First-principles data

crystal, symmetry, case, method, remark, result, lab value
AlGa2N3, P3m1, "(10-10) biaxial strain, ε∥ = +2.4%, ε⊥ = 0", HSE06@PBE, -, computed electronic band gap 2.96 eV, "AlGa2N3 (alloy, P63mc): band gap = 4.09 eV (film, photoluminescence peak)"
CSi3O8, Cmmm, -, GW (G0W0 from PBE), -, computed min. direct gap 4.147 eV, -
Y2GeSnO7, Cm, -, MACE-MPA-0 (machine-learned potential), -, volume per atom 15.4 Å³/atom, -
CuGdSrO4, I4mm, -, LDA, -, computed electronic band gap 0.00 eV, -
2H-SnS2, P-3m1, uniaxial strain ε = +2% along [1-100], revPBE+D3(BJ), without LO-TO splitting, highest phonon wavenumber at q = 0 (without LO–TO splitting) 332 cm^-1, "unstrained SnS2 (P-3m1): highest zone-centre phonon = 339 cm⁻¹ (single crystal, room-temperature far-infrared reflectivity)"
rhombohedral TiBaO3, -, -, optB86b-vdW+U, doubtful, computed electronic band gap 2.19 eV, TiBaO3 (P4mm): band gap = 3.3 eV
TiZr2HfO8, I-42m, -, MACE-MPA-0 (machine-learned potential), -, volume per atom 11.4 Å³/atom, -
MoNbS3Se, -, "atomically thin sheet, -0.75% uniaxial strain along the shortest lattice vector", r²SCAN+rVV10, doubtful, WF 6.14 eV, -
CdPTe3, C2/m, +1.2% biaxial strain parallel to (001), PBEsol+D3(BJ), doubtful: the gap is so narrow that the bands may be inverted, reciprocal of the direction-averaged inverse hole effective mass 0.410 m₀, -
Sb2Ge3O9, -, "atomically thin sheet, in-plane uniaxial ε = +1%, ⊥ shortest lattice translation", SevenNet-l3i5 (machine-learned potential), -, "total energy per atom referenced to zero strain 0.172 meV atom⁻¹; σ2D (uniaxial, tensile positive) 0.173 N/m", -
In2AsSb, P3m1, -, RPBE, -, computed electronic band gap 0.00 eV, "InAs0.50Sb0.50 (alloy, zinc blende, F-43m): band gap = 0.11 eV (film, 5 K, magneto-infrared transmission)"
InAl3P2As2, Pmm2, -1.5% biaxial strain in the (010) plane, GGA-PBEsol, without LO-TO splitting, highest phonon wavenumber at q = 0 (without LO–TO splitting) 432 cm^-1, -
MgCo2Sn2S2, C2/m, -3% biaxial strain in the (001) plane, GGA-PBE, -, lattice parameter along the a axis 9.136 Å; cell parameter along the b axis 5.505 Å; lattice parameter c 5.599 Å; density 6.138 g/cm³; mean NN distance 2.401 Å; distance from tin to the closest atom in its first coordination shell 2.667 Å, -
tetragonal WO3, P4/nmm, -3% biaxial strain parallel to (001), GGA-PBEsol, -, lattice parameter along the a axis 5.178 Å; lattice parameter c 4.047 Å; density 7.097 g/cm³; mean NN distance 1.807 Å; distance from oxygen to the closest atom in its first coordination shell 1.749 Å; longest center-to-vertex distance in the O coordination polyhedron 1.865 Å, "unstrained WO3 (P21/c): density = 7.16 g/cm³ (crystalline, approximate); unstrained WO3 (tetragonal, P4/nmm): a = 5.25, c = 3.915 Å (above 700 °C)"
Ge3N4, I-43d, -1.2% uniaxial strain along [110], GGA-PBEsol, -, "total energy per atom referenced to zero strain 1.358 meV atom⁻¹; uniaxial stress (+ tensile, − compressive) -3.068 GPa", -
InGa6AlN8, Pm, +0.5% biaxial strain in the (010) plane, GFN1-xTB (tight binding), -, total energy per atom referenced to zero strain 0.387 meV atom⁻¹; avg. in-plane stress (+ = tension) 0.929 GPa, -
InBN2, R3m, -, PET-OMAD-S (machine-learned potential), -, lowest optical phonon frequency at Γ (imaginary shown as negative) 190.5 cm^-1, -
Na3LiO2, Pn-3m, -, r²SCAN, -, electron effective mass 0.41 m₀, -
Mg2C2O3Se3, C2, -, GGA-PBE, -, Voigt–Reuss–Hill shear modulus 7.32 GPa; aggregate Young's modulus Y (VRH) 20.34 GPa; Hill-averaged Poisson ratio 0.389; longitudinal acoustic velocity (polycrystalline average) 3.734 km/s; shear sound speed (polycrystalline) 1.593 km/s, -
VNbTi2N4, Pmmm, -, r²SCAN, -, D(E) averaged from about 0.2 eV below to about 0.2 eV above EF 0.552 states/eV per atom, -
MoWSe4, Pmma, -, HSE06@PBE, -, computed min. direct gap 1.474 eV, "MoWSe4 (alloy, P63/mmc): smallest direct gap = 1.6 eV (80 K, reflectance)"
gamma-CuTi-type AgZr, -, -, MACE-MPA-0 (machine-learned potential), doubtful: it relaxed to a cell whose proportions differ from the given one's by over 8%, volume per atom 20.1 Å³/atom, volume = 19.85 Å³/atom (diffraction)
Cs2NaInCl6, Fm-3m, -0.8% biaxial strain in the (001) plane, GGA-PBEsol, -, electron effective mass 0.42 m₀, -
Sn2GeSiO8, Pm, -1.5% biaxial strain parallel to (001), revTPSS, -, electron effective mass 0.25 m₀, -
B6N5Sb, Cm, -, r²SCAN+D3(BJ), -, D(E) averaged from about 0.4 eV below to about 0.4 eV above EF 0.072 states/eV per atom, -
Pd3AlPb2Cl2, Imm2, -, r²SCAN+rVV10, "doubtful: the k-mesh, or the interpolation on it, may be too coarse", D(E) averaged from about 0.2 eV below to about 0.2 eV above EF 0.323 states/eV per atom, -
TiO2(B), C2/m, "(100) biaxial strain, ε∥ = +1.5%, ε⊥ = 0", GGA-PBEsol, -, reciprocal of the direction-averaged inverse hole effective mass 3.538 m₀; total energy per atom referenced to zero strain 6.582 meV atom⁻¹; avg. in-plane stress (+ = tension) 6.127 GPa, "unstrained TiO2 (anatase, I41/amd): hole mass = 0.8 m_e (298 K)"
Al10MoW, P312, -1% biaxial strain parallel to (10-10), SevenNet-l3i5 (machine-learned potential), -, volume per atom 15.4 Å³/atom, -
AlGa2Sc3N6, Cm, -, GGA-PBE, -, E_form -1.14 eV/atom, -
TiPO3, -, atomically thin sheet, r²SCAN, -, DOS at the Fermi level 0.239 states/eV per atom; near-EF spin polarization -99.72 %; largest atomic spin magnetic moment 0.646 μ_B, -
Al2TaTi, I4/mmm, -, GGA-PBEsol, -, volume per atom 16.0 Å³/atom, -
MnLi2F5, C2/c, uniaxial strain ε = +1% along [010], GGA-PBEsol, not the ground state, computed electronic band gap 0.80 eV, -